DFT results

Formula, Symmetry, Method, r2SCAN band gap without spin-orbit coupling [eV], measured
CdGa2Se2S2, C2, r²SCAN, 2.30, "CdGa2Se2S2 (phase not stated): band gap = 2.67 eV (300 K, direct, absorption)"
Bi2AuRb2Cs3, "R-3m, #166", r²SCAN, 1.01, -
C15H13MnN2O4, P-1, r²SCAN, 2.26, -
NbTaMgRa3O9, "P3m1, #156", r²SCAN, 3.56, -
CsS2, "I-42d, #122", r²SCAN, 2.04, -
CaKAsO4, "Cmcm, #63", r²SCAN, 4.60, -
CsSi, I41/acd, r²SCAN, 1.42, -
ScAc2K3S6, "C2/m, #12", r²SCAN, 2.81, -
C16H8F8I4S2, "P-1, #2", r²SCAN, 3.33, -
Ti2CaBaN4, "P4mm, #99", r²SCAN, 1.06, -
C10H18CaO5, "P-1, #2", r²SCAN, 5.70, -
BiAsS3, "Pnma, #62", r²SCAN, 0.91, -
AuAgO2, "C2/m, #12", r²SCAN, 0.28, -
K2AgCdCl5, Cmc21, r²SCAN, 2.73, -
Be2BaN2, "I4/mcm, #140", r²SCAN, 1.59, -
Zn4NaAsP2, "R-3m, #166", r²SCAN, 0.67, -
diboron tetrafluoride, "P21/c, #14", r²SCAN, 5.25, -
K2HgBr4, Pbam, r²SCAN, 2.26, -
scandium niobate, "I41/a, #88", r²SCAN, 3.84, "ScNbO4 (monoclinic wolframite-type, P2/c): band gap = 4.8 eV (powder, UV-vis diffuse reflectance)"
Sn2Ni2NbY, "Pmn21, #31", r²SCAN, 0.52, -
thorium titanate, "C2/c, #15", r²SCAN, 3.66, -
U3PtTl2O12, "R-3m, #166", r²SCAN, 1.44, -
SrH4S3O12, "P-1, #2", r²SCAN, 6.87, -
Ga5AgSe8, "C2, #5", r²SCAN, 0.72, -
LaCaON, "R3m, #160", r²SCAN, 2.14, -
Ba5O6H2, "P-3m1, #164", r²SCAN, 2.70, -
AgK2CsS2, "Pnnm, #58", r²SCAN, 2.76, -
La2SbO5F, P21/c, r²SCAN, 4.56, -
RbPbAuS2, Cmme, r²SCAN, 0.55, -
Rb4Sb2S5, "Cm, #8", r²SCAN, 2.50, -
SnCd2Cl8, "I-42m, #121", r²SCAN, 3.55, -
GaKP2S7, "C2, #5", r²SCAN, 2.41, -